Computed values

- tantalum niobium antimonide TaNb$_4$Sb$_4$ (space group No. 87): r2SCAN+rVV10 net magnetic moment 0.0 μB/atom
- Ta-Ga compound Ta$_5$Ga$_3$ (space group No. 140), (301) surface: DFT-r2SCAN work function 4.2 eV
- titanium nitride Ti$_3$N$_2$ (space group No. 167), (11$\bar{2}$0) surface: DFT-PBEsol surface energy 2.9 J/m2
- Ag$_3$GaO$_8$P$_2$ (space group No. 12): DFT-r2SCAN volume 12 Å³/atom
- Ca$_2$IP (space group No. 166): PBEsol, with the gap widened to HSE06's electronic permittivity with the gap widened to HSE06's 5.4, static permittivity with the gap widened to HSE06's 12.9
- Mg2SnGeP4 (space group I-4): DFT-r2SCAN shear modulus 32 GPa, Young's modulus 83 GPa
- magnesium cadmium selenide Mg$_4$CdSe$_5$ (space group No. 156): Boltzmann equation in r2SCAN+rVV10 ratio of the best direction's lattice thermal conductivity to the worst's at 300 K by the Boltzmann equation in r2SCAN 2.74, lattice thermal conductivity in its worst direction at 300 K by the Boltzmann equation in r2SCAN 3.66 W/(m K), mean width of the phonons, as a share of their frequency, at 300 K by the Boltzmann equation in r2SCAN 1.10 %, mean lattice thermal conductivity at 300 K by the Boltzmann equation in r2SCAN 7.90 W/(m K), mean lattice thermal conductivity in r2SCAN with dispersion forces at 300 K in grains of 20 nm 2.56 W/(m K)
- wurtzite-stannite Cu$_2$GeHgS$_4$: DFT-HSE06 net magnetic moment 0.0 μB/atom
- Er-Pd-In compound ErPdIn (space group No. 189): DFT-r2SCAN shear modulus 33 GPa, Young's modulus 88 GPa
- silver cadmium gallium sulfide AgCd$_2$GaS$_4$ (space group No. 31): DFT-r2SCAN bulk modulus 63 GPa
- calcium cadmium selenide Ca$_4$CdSe$_5$ (space group No. 160): DFT-r2SCAN formation energy -1.8 eV/atom
- Sm-Cu-Sn compound SmCuSn (space group No. 194): DFT-r2SCAN (remark: 4f moments left out) net magnetic moment 0.0 μB/atom
- GeMg$_2$N$_4$Sn (space group No. 7), temperature: 900, bands: hse06, carriers: electrons, doping: 19: AMSET without the carriers' screening of phonons (r2SCAN's bands fitted to HSE06's, with spin-orbit coupling) mobility of electrons at 900 K by AMSET 49 cm²/(V s), mobility of electrons at 900 K by AMSET along the second-best axis 50 cm²/(V s), share of polar phonons in the pure crystal's scattering of electrons at 900 K 93 %, rate at which polar phonons scatter electrons in the pure crystal at 900 K 123.8 per ps, mobility with 10¹⁹ electrons per cm³ at 900 K by AMSET 38 cm²/(V s), conductivity with 10¹⁹ electrons per cm³ at 900 K by AMSET 60 S/cm
- Mg2Ga2SeS4 (space group P-3m1): rev-vdW-DF2 exfoliation energy 16.1 meV/Å²
- tantalum nickel silicide TaNiSi (space group No. 62): DFT-r2SCAN density 11.20 g/cm³, energy above competing phases -48 meV/atom, cohesive energy 6.44 eV/atom, states at Fermi level 0.53 per eV per atom
- TaVO4 (space group I41md): DFT-HSE06 calculated band gap 2.8 eV
- CaY2Pd3Al3 (space group Amm2): r2SCAN+rVV10 net magnetic moment 0.0 μB/atom
- Ba5Sb2O2 (space group Ima2): DFT-r2SCAN net magnetic moment 0.0 μB/atom
- InNbO4 (space group P2/c): DFT-r2SCAN volume 12 Å³/atom; vs measured: volume = 11.96 Å³/atom (diffraction)
- ErNi₃Al₉ (space group R32, #155), (101̄4) face, spin-paired calculation: DFT-r2SCAN work function 4.0 eV
- scheelite-type F$_4$SrZn: DFT-r2SCAN volume 14 Å³/atom; vs measured: volume = 14.42 Å³/atom (diffraction)
- α-Bi$_2$O$_5$Se (space group No. 39): DFT-r2SCAN density-of-states mass of the electrons 0.78 mₑ, density-of-states mass of the holes 3.87 mₑ, electrons' least distance to the next band, among the states near their edge 0.18 eV, electron mass in the lightest direction 0.46 mₑ, electron mass in the heaviest direction 1.26 mₑ, distance from the electrons' edge to the other spin's 0.00 eV
- potassium sodium chromium oxide K$_3$NaCr$_2$O$_8$ (space group No. 15), (310) surface, without spin polarization: DFT-r2SCAN surface energy 0.3 J/m2
- rhodium indium silicide Rh$_6$In$_2$Si (space group No. 225): DFT-r2SCAN formation energy -0.3 eV/atom
- Sc2TeSe2 (space group Immm): DFT-r2SCAN lattice thermal conductivity along a at 300 K by the Boltzmann equation in r2SCAN 7.41 W/(m K), lattice thermal conductivity along b at 300 K by the Boltzmann equation in r2SCAN 6.79 W/(m K), lattice thermal conductivity along c at 300 K by the Boltzmann equation in r2SCAN 4.73 W/(m K), free path beyond which half of the heat is carried at 300 K by the Boltzmann equation in r2SCAN 35.5 nm, mean lattice thermal conductivity with one isotope of each element at 300 K by the Boltzmann equation in r2SCAN 6.40 W/(m K), share of the heat-carrying phonons' scattering that is by four-phonon collisions in r2SCAN at 300 K 14.1 %
- LaN$_3$O$_3$SrTa$_2$ (space group No. 1), (100) surface: DFT-r2SCAN surface energy 1.4 J/m2
- silver oxide Ag$_3$O (space group No. 162): DFT-r2SCAN width of the hyperbolic range of photon energy 0.00 eV, chroma C* 4, lightness L* 69, redness a* 0.00, yellowness b* -4, least plasma energy over polarisations 1.60 eV
- gadolinium zirconium cobalt boride GdZrCo$_4$B$_4$ (space group No. 123): DFT-r2SCAN largest atomic moment 7.08 μB, magnetisation 0.00 T, size of the spin polarisation at Fermi level 0.00 %, lead of parallel spins over the best other order -9 meV per magnetic atom
- MgCdZn2O4 (space group I-42m): DFT-r2SCAN volume 13 Å³/atom
- α-O$_6$SrTa$_2$, temperature: 300: Boltzmann equation in the hybrid HSE06 mean lattice thermal conductivity at 300 K by the Boltzmann equation in HSE06 4.85 W/(m K), lattice thermal conductivity in its worst direction at 300 K by the Boltzmann equation in HSE06 3.16 W/(m K), ratio of the best direction's lattice thermal conductivity to the worst's at 300 K by the Boltzmann equation in HSE06 2.35, mean width of the phonons, as a share of their frequency, at 300 K by the Boltzmann equation in HSE06 2.20 %, share of the lattice thermal conductivity that is tunnelling between modes at 300 K by the Boltzmann equation in HSE06 11.93 %
- Gd-Ru-Al compound GdRu$_2$Al$_{10}$ (space group No. 63), (010) surface: DFT-r2SCAN surface energy 1.5 J/m2
- zinc-blende BeSe (space group F-43m): DFT-r2SCAN lattice thermal conductivity along a at 300 K by the Boltzmann equation in r2SCAN 100.24 W/(m K), lattice thermal conductivity along b at 300 K by the Boltzmann equation in r2SCAN 100.24 W/(m K), lattice thermal conductivity along c at 300 K by the Boltzmann equation in r2SCAN 100.24 W/(m K), free path beyond which half of the heat is carried at 300 K by the Boltzmann equation in r2SCAN 124.4 nm, mean lattice thermal conductivity with one isotope of each element at 300 K by the Boltzmann equation in r2SCAN 240.32 W/(m K), share of the heat-carrying phonons' scattering that is by four-phonon collisions at 300 K by the Boltzmann equation in r2SCAN 7.8 %